Task: estimate the SevenNet-0+D3(BJ) (machine-learned potential) result for LaScBi2O6 (R3).
Answer: volume 15.4 Å³ per atom

Task: estimate the DFT (PBE) result for Y2Co3Ga9 (Cmcm).
Answer: net magnetic moment 0.00 μB per atom

Task: estimate the PET-MAD-S 1.6 (machine-learned potential) result for Ge3Si3N8 (Cc) (remark: without LO-TO splitting).
Answer: highest zone-center phonon frequency 987 cm⁻¹

Task: estimate the DFT-LDA result for rock-salt SnS (Fm-3m).
Answer: bulk modulus 64 GPa
When SnS (alpha) is measured, the bulk modulus is 36.6 GPa.

Task: estimate the DFT (PBEsol) result for LiTiPt2 (Fm-3m).
Answer: volume 14.0 Å³ per atom

Task: estimate the PET-OMat-S (machine-learned potential) result for Mn2SSe (P3m1) (-0.8% biaxial strain in the (10-10) plane) (remark: not the ground state).
Answer: volume 24.1 Å³ per atom

Task: estimate the MACE-MPA-0 (machine-learned potential) result for SrSc2ZrO6 (R32).
Answer: lowest optical phonon at the zone centre (negative if imaginary) -251.9 cm⁻¹

Q: What does DFT-LDA give for Ga5Al3N8 (Cm) (+2.4% biaxial strain in the (001) plane)?
A: The calculated band gap is 2.18 eV.

Q: What does DFT (PBE) give for CsCl-type AuMg (+2.4% uniaxial strain along [001])?
A: The lowest optical phonon at the zone centre (negative if imaginary) is 185.8 cm⁻¹.

Q: What does rev-vdW-DF2 give for ReMoS2Se2 (R3m)?
A: The density of states within about 0.2 eV of the Fermi level is 0.513 states/eV per atom.

Task: estimate the Stillinger-Weber (force field) result for Zn2SeTe (P3m1).
Answer: elastic constant C44 28.30 GPa, Poisson's ratio (Hill average) 0.316, longitudinal speed of sound in a polycrystal 4.721 km/s, transverse speed of sound in a polycrystal 2.447 km/s and elastic Debye temperature 276.6 K

Q: What does DFT (PBEsol) give for SrGaGeH (P3m1) (remark: without LO-TO splitting)?
A: The highest zone-center phonon frequency is 1127 cm⁻¹.

Q: What does PBE+D3(BJ) give for In2GaP3 (P3m1)?
A: The volume is 24.0 Å³ per atom.

Q: What does PBE+D3(BJ) give for cubic CdS (F-43m) (+2% uniaxial strain along [001])?
A: The volume is 25.1 Å³ per atom.
In experiments on unstrained CdS (F-43m), the volume is 24.81 Å³/atom (diffraction).

Task: estimate the Stillinger-Weber (force field) result for Cd4HgSe2Te3 (Imm2) (-1% biaxial strain in the (100) plane).
Answer: volume 30.9 Å³ per atom

Q: What does rev-vdW-DF2 give for W3MoS8 (Pmm2)?
A: The density is 6.970 g/cm³, the mean distance to the nearest neighbour is 2.414 Å, the lattice constant a is 3.170 Å, the lattice constant b is 12.37 Å, the lattice constant c is 5.490 Å and the mean distance from the S site to its 3 nearest neighbours is 2.415 Å.